Simulation summary

PBEsol predicts that Nb4Ni3 (#191) (remark: without LO-TO splitting) has a highest zone-center phonon of 339 cm⁻¹.
SevenNet-l3i5 (machine-learned potential) predicts that magnesium metagermanate (#155) (remark: without LO-TO splitting) has a highest zone-center phonon of 685 cm⁻¹. Experiment gives MgGeO3 (R-3) a highest zone-centre phonon of 719 cm⁻¹ (powder, 293 K, Raman spectroscopy).
PBEsol gives LaPtAl (#12) (remark: without LO-TO splitting) a highest zone-center phonon of 324 cm⁻¹.
r2SCAN predicts that FeCoPd6 (P4/mmm) (remark: without LO-TO splitting) has a highest zone-center phonon of 222 cm⁻¹.
LDA gives Mn2NiGe (#123) (remark: without LO-TO splitting) a highest zone-center phonon of 321 cm⁻¹.
PBEsol predicts that BaTaRhO6 (#149) (remark: without LO-TO splitting) has a highest zone-center phonon of 711 cm⁻¹.
SevenNet-l3i5 (machine-learned potential) predicts that La2InTe (#166) (remark: doubtful: it relaxed to a cell whose proportions differ from the given one's by over 8%; without LO-TO splitting) has a highest zone-center phonon of 107 cm⁻¹.
PBEsol gives SrRuTeO6 (#149) (remark: without LO-TO splitting) a highest zone-center phonon of 660 cm⁻¹.
PBEsol predicts that V2CrIr9 (#123) (remark: without LO-TO splitting) has a highest zone-center phonon of 270 cm⁻¹.
PET-OMAD-S (machine-learned potential) gives WZnAl2 (#139) (remark: without LO-TO splitting) a highest zone-center phonon of 379 cm⁻¹.
SevenNet-0 (machine-learned potential) gives Pb2B2SiO7 (#113) (remark: without LO-TO splitting) a highest zone-center phonon of 1111 cm⁻¹.
PET-OMat-S (machine-learned potential) predicts that SrGa2As2 (#194) (remark: without LO-TO splitting) has a highest zone-center phonon of 259 cm⁻¹.
MEAM (force field) predicts that NiCu9 (Cm) (remark: without LO-TO splitting) has a highest zone-center phonon of 239 cm⁻¹.
MACE-MPA-0 (machine-learned potential) predicts that NbIr2 (#191) (remark: without LO-TO splitting) has a highest zone-center phonon of 188 cm⁻¹.
PBEsol predicts that CuFeBi (P4/nmm) (remark: without LO-TO splitting) has a highest zone-center phonon of 228 cm⁻¹.
rev-vdW-DF2 predicts that La2S2Se (R-3m) (remark: without LO-TO splitting) has a highest zone-center phonon of 235 cm⁻¹.